Ta2MoAsP2 [Amm2]; GGA-PBEsol (remark: without LO-TO splitting); highest phonon wavenumber at q = 0 (without LO–TO splitting): 391 1/cm
Ba2FeO2F2 [I4/mmm], lattice fixed to that of Sr2FeO2F2; PET-OMat-S (machine-learned potential); lowest ω_opt(Γ) (< 0 if imaginary): 101.9 1/cm
Sc4BSe3 [Cmmm]; r2SCAN meta-GGA; bulk resistivity at room temperature: 26.5 micro-ohm cm
In [I4/mmm], -1.5% biaxial strain in the (100) plane; OFR2; electronic DOS in a window of about ±0.2 eV centered on the Fermi energy: 0.404 states/eV per atom; Fermi-surface average of vF: 16.10 10⁵ m/s; polarization-averaged intraband plasma energy: 10.62 eV; (ρλ)_avg over directions: 7.216 10⁻¹⁶ Ω m²; average in-plane normal stress (+ tensile, − compressive): -1.120 GPa [experiment: unstrained In (I4/mmm): plasma energy 10.9 eV (unrestricted Drude plus two-Lorentz fit)]